Calculated properties

compound & space group & case & theory & remark & result & experimental value \\
\hline
InAl4P3As2 & R3m & at 1.5 GPa & DD-RSH-CAM+SOC & - & calculated band gap 1.86 eV & - \\
fluorite-type cobalt disilicide & Fm$\bar{3}$m, no. 225 & +3% biaxial strain in the (110) plane, other dimensions held & SCAN+rVV10 & - & density of states within about 0.2 eV of the Fermi level 0.349 states/eV per atom; mean Fermi velocity 7.410 10⁵ m/s; energy relative to the unstrained cell 29.13 meV/atom; mean in-plane stress, positive in tension 11.42 GPa & - \\
TiMo2Pt & P42/mmc & - & DFT-PBEsol & - & density of states within about 0.2 eV of the Fermi level 1.238 states/eV per atom & - \\
MgLa4Zn & P4/mmm & - & DFT-r2SCAN & - & density of states within about 0.2 eV of the Fermi level 1.267 states/eV per atom; Drude plasma energy (mean over directions) 3.816 eV; Drude plasma energy (in the basal plane) 4.311 eV; Drude plasma energy (along c) 2.550 eV; resistivity times mean free path, ρλ (mean over directions) 12.75 10⁻¹⁶ Ω m²; resistivity times mean free path, ρλ (in the basal plane) 10.47 10⁻¹⁶ Ω m² & - \\
MgAuAs & P63mc & - & r2SCAN-L & - & formation energy -0.31 eV/atom & - \\
Cu$_{2}$MgSeSiTe$_{3}$ & Cm, no. 8 & - & DFT-HSE06 & - & lowest optical phonon at the zone centre (negative if imaginary) 52.45 cm⁻¹ & - \\
Zn$_{2}$SiO$_{4}$ (zinc orthosilicate) & I$\bar{4}$2m, no. 121 & -0.5% uniaxial strain along [001] & MACE-MPA-0 (machine-learned potential) & - & volume 12.9 Å³/atom & unstrained Zn2SiO4 (R-3): volume 12.46 Å³/atom (diffraction) \\
hexagonal diamond elemental silicon & - & - & PET-OMAD-S (machine-learned potential) & - & shear modulus (Hill average) 49.81 GPa; Young's modulus (Hill average) 125.1 GPa; elastic constant C11 157.7 GPa; elastic constant C12 57.97 GPa; elastic constant C13 37.96 GPa; elastic constant C33 186.2 GPa & Si (Fd-3m): shear modulus 68.9 GPa; Si (phase not stated): Young's modulus 165 GPa (melt-infiltrated phase in SiC/SiC composite matrix, nanoindentation) \\
Lu2RuNi3 & R-3m & -2.4% biaxial strain in the (10-10) plane & DFT-HSE06 & - & calculated band gap 0.00 eV & - \\
Al$_{2}$Nb & Cmmm, no. 65 & - & DFT-HSE06 & - & calculated band gap 0.00 eV & - \\
Co$_{3}$Ga$_{4}$Mn & P4/mmm, no. 123 & - & HISS & doubtful & volume 13.9 Å³/atom & - \\
BiBr$_{6}$Li$_{2}$Tl & R$\bar{3}$, no. 148 & - & DFT-r2SCAN & - & calculated band gap 3.27 eV & - \\
ordered In$_{0.5}$Ga$_{0.5}$Sb & P$\bar{4}$m2, no. 115 & - & DFT-HSE06 & - & volume 31.9 Å³/atom & - \\
SrLi2GeS2Se2 & C2 & - & DFT-r2SCAN & - & mean distance from the Li site to its 5 nearest neighbours 2.784 Å & - \\
Cd4ZnSe5 & I-4m2 & - & AM05 & - & volume 27.6 Å³/atom & - \\
cubic spinel trigermanium tetranitride & - & - & PET-OMAD-S (machine-learned potential) & - & lowest optical phonon at the zone centre (negative if imaginary) 147.2 cm⁻¹ & - \\
AlCuPt$_{2}$ & P4/mmm, no. 123 & - & optB86b-vdW & - & density of states within about 0.2 eV of the Fermi level 0.193 states/eV per atom; mean Fermi velocity 5.991 10⁵ m/s & - \\
CaCd2Zn2Se5 & R3m & - & PET-OMAD-S (machine-learned potential) & - & formation energy -0.79 eV/atom & - \\
Ge$_{2}$PdZr & P4/nmm, no. 129 & - & DFT-HSE06 & - & shear modulus (Hill average) 72.28 GPa; Young's modulus (Hill average) 182.4 GPa; elastic constant C11 203.8 GPa; elastic constant C12 94.73 GPa; elastic constant C13 89.53 GPa; elastic constant C33 193.2 GPa & - \\
ordered Hg$_{0.5}$Zn$_{0.5}$Se$_{0.75}$Te$_{0.25}$ & Cm, no. 8 & - & HSEsol & - & electron effective mass 0.06 m_e & - \\
MgZnCd2Te4 & Cm & +3% biaxial strain in the (010) plane & DFT (LDA) & - & volume 31.9 Å³/atom & - \\
CaPdAuAg & I-4m2 & - & DFT-PBEsol & - & density of states within about 0.2 eV of the Fermi level 0.260 states/eV per atom; mean Fermi velocity 8.602 10⁵ m/s; shear modulus (Hill average) 38.13 GPa; Young's modulus (Hill average) 101.4 GPa; elastic constant C11 128.4 GPa; elastic constant C12 80.75 GPa & - \\
AlGaZr & Pmma, no. 51 & - & PET-MAD-S 1.6 (machine-learned potential) & doubtful: it relaxed to a cell whose proportions differ from the given one's by over 8% & shear modulus (Hill average) 56.11 GPa; Young's modulus (Hill average) 143.2 GPa; Poisson's ratio (Hill average) 0.276; longitudinal speed of sound in a polycrystal 5.561 km/s; transverse speed of sound in a polycrystal 3.095 km/s; elastic Debye temperature 393.3 K & - \\
NSbSr & P2$_{1}$/m, no. 11 & - & DFT-PBEsol & - & volume 23.3 Å³/atom & - \\
ordered K$_{0.2}$Na$_{0.8}$Br & R$\bar{3}$m, no. 166 & - & DFT-HSE06 & without LO-TO splitting & highest zone-center phonon 192 cm-1 & - \\
HfNb$_{2}$Te$_{6}$ & P$\bar{3}$1m, no. 162 & - & HSE06+D3(BJ) & - & lowest optical phonon at the zone centre (negative if imaginary) 83.22 cm⁻¹ & - \\
K2GaO2F & P-3m1 & - & DFT (LDA) & - & electron effective mass 0.39 m_e & - \\
orthorhombic diantimony triselenide & Pnma, no. 62 & -2% biaxial strain in the (010) plane & evGW0@r2SCAN & - & calculated band gap 1.30 eV & unstrained Sb2Se3 (orthorhombic, Pnma): band gap 1.2 eV \\
C49 hafnium digermanide & - & +2% uniaxial strain along [001] & rev-vdW-DF2 & - & lowest optical phonon at the zone centre (negative if imaginary) 61.23 cm⁻¹ & - \\
FeSSb & P2$_{1}$/c, no. 14 & - & DFT-PBEsol & - & shear modulus (Hill average) 106.9 GPa; Young's modulus (Hill average) 255.9 GPa; Poisson's ratio (Hill average) 0.197; longitudinal speed of sound in a polycrystal 6.246 km/s; transverse speed of sound in a polycrystal 3.837 km/s & - \\
NiO$_{3}$Zr & R$\bar{3}$, no. 148 & - & DFT-HSE06 & - & calculated band gap 4.73 eV & - \\
InGaBP3 & Cm & - & DFT-HSE06 & - & lattice constant a 12.41 Å; lattice constant b 3.675 Å; lattice constant c 5.404 Å; density 4.314 g/cm³; mean distance to the nearest neighbour 2.147 Å; mean distance from Ga to its 4 nearest neighbours 2.353 Å & - \\